{"formula": "cubic lanthanum gallate", "xc": "hybrid DFT (HSE06)", "theoretical band gap [eV]": 4.74, "experiment": "LaGaO3 (Pnma): band gap = 4.4 eV"}
{"formula": "AuLa", "sg": "P63/mmc, No. 194", "xc": "DFT (LDA)", "remark": "doubtful: it relaxed to a cell whose proportions differ from the given one's by over 8%", "theoretical band gap [eV]": 0.00}
{"formula": "C6Br6", "sg": "P21/c, No. 14", "case": "+0.75% biaxial strain in the (100) plane", "xc": "r2SCAN50", "theoretical band gap [eV]": 6.27}
{"formula": "WSr2O4", "sg": "I4/mmm, No. 139", "case": "+3% biaxial strain in the (100) plane, other dimensions held", "xc": "DFT-PBEsol", "theoretical band gap [eV]": 0.00}
{"formula": "Sn4Au5AgSb4", "sg": "P-1, No. 2", "xc": "revTPSS", "theoretical band gap [eV]": 0.00}
{"formula": "Hg4CdSe2Te3", "sg": "C2/m, No. 12", "case": "at 1.5 GPa", "xc": "DFT (r2SCAN)", "theoretical band gap [eV]": 0.00}
{"formula": "ReRbCsO4", "sg": "I-4, No. 82", "xc": "DFT-PBEsol", "theoretical band gap [eV]": 0.44}
{"formula": "CoPt12Re3", "sg": "P4/mmm, No. 123", "xc": "hybrid DFT (HSE06)", "theoretical band gap [eV]": 0.00}
{"formula": "Rb2LiMnH6", "sg": "P-3m1", "xc": "evGW0@r2SCAN", "remark": "doubtful", "theoretical band gap [eV]": 3.00}
{"formula": "PbHfSc", "sg": "P4/nmm, No. 129", "xc": "hybrid DFT (HSE06)", "theoretical band gap [eV]": 0.00}
{"formula": "C14H8ClNO2", "sg": "P212121, No. 19", "case": "at 3 GPa", "xc": "r2SCAN+D3(BJ)", "theoretical band gap [eV]": 1.85}
{"formula": "Y2La4C3Se3", "sg": "C2/m, No. 12", "xc": "hybrid DFT (HSE06)", "theoretical band gap [eV]": 0.40}
{"formula": "BaAg2GeS3Se", "sg": "P21", "case": "-3% biaxial strain in the (100) plane", "xc": "HSE12", "theoretical band gap [eV]": 1.93}
{"formula": "Re2HfS3Se2Te", "sg": "Cm, No. 8", "case": "-0.8% biaxial strain in the (001) plane", "xc": "hybrid DFT (HSE06)", "theoretical band gap [eV]": 0.85}
{"formula": "CrRbSe2", "sg": "R-3m, No. 166", "xc": "DFT (LDA)", "theoretical band gap [eV]": 0.79}
{"formula": "Pb5STe4", "sg": "Imm2, No. 44", "xc": "DFT (LDA)", "theoretical band gap [eV]": 0.72}
{"formula": "IrRu2O6", "sg": "P-3m1, No. 164", "case": "-0.8% biaxial strain in the (0001) plane", "xc": "hybrid DFT (HSE06)", "theoretical band gap [eV]": 0.00}
{"formula": "Sn3Si5C8", "sg": "P3m1, No. 156", "case": "on the lattice of Ge3Si5C8", "xc": "hybrid DFT (HSE06)", "theoretical band gap [eV]": 0.00}
{"formula": "double perovskite NbCoSr2O6", "sg": "Fm-3m, No. 225", "xc": "hybrid DFT (HSE06)", "remark": "doubtful: two programs disagree under PBEsol", "theoretical band gap [eV]": 3.71}
{"formula": "HgCdS2", "sg": "Pna21, No. 33", "case": "+1.5% biaxial strain in the (001) plane", "xc": "mTASK", "theoretical band gap [eV]": 1.64}
{"formula": "ZnAg2SiSSe3", "sg": "Cm, No. 8", "xc": "B3LYP", "theoretical band gap [eV]": 2.23}
{"formula": "InGe2Te3", "sg": "Immm, No. 71", "case": "+1.5% biaxial strain in the (001) plane", "xc": "DFT (LDA)", "theoretical band gap [eV]": 0.00}
{"formula": "PdO2F2", "sg": "P-1, No. 2", "case": "at 0.5 GPa", "xc": "GW (G0W0 from r2SCAN)", "theoretical band gap [eV]": 2.61}
{"formula": "Cu3Na2RbP2", "sg": "R-3m, No. 166", "xc": "DD-r2SCANH", "theoretical band gap [eV]": 1.19}
{"formula": "GaCr", "sg": "Fd-3m, No. 227", "case": "on the lattice of CrAl", "xc": "HISS", "theoretical band gap [eV]": 0.00}
{"formula": "MnLaSiN", "sg": "P4/nmm, No. 129", "case": "-3.6% uniaxial strain along [001], other dimensions held", "xc": "DFT-PBEsol", "theoretical band gap [eV]": 0.00}
{"formula": "TiSiC2", "sg": "Pmc21, No. 26", "xc": "hybrid DFT (HSE06)", "theoretical band gap [eV]": 1.39}
{"formula": "Rh3ReAs4", "sg": "Pm", "case": "+1% biaxial strain in the (001) plane", "xc": "MS-B86bl", "theoretical band gap [eV]": 0.00}
{"formula": "Hg3Pb4S6Se", "sg": "R3m, No. 160", "xc": "hybrid DFT (HSE06)", "theoretical band gap [eV]": 1.10}
{"formula": "Hg2Cd2MgSe5", "sg": "C2221, No. 20", "xc": "hybrid DFT (HSE06)", "theoretical band gap [eV]": 1.10}
{"formula": "Ba2ZrNbO6", "sg": "P4/mmm", "xc": "DFT (r2SCAN)", "theoretical band gap [eV]": 0.00}
{"formula": "high-pressure uranium(VI) oxide", "xc": "hybrid DFT (HSE06)", "theoretical band gap [eV]": 3.79, "experiment": "UO3 (phase not stated): band gap = 2.3 eV"}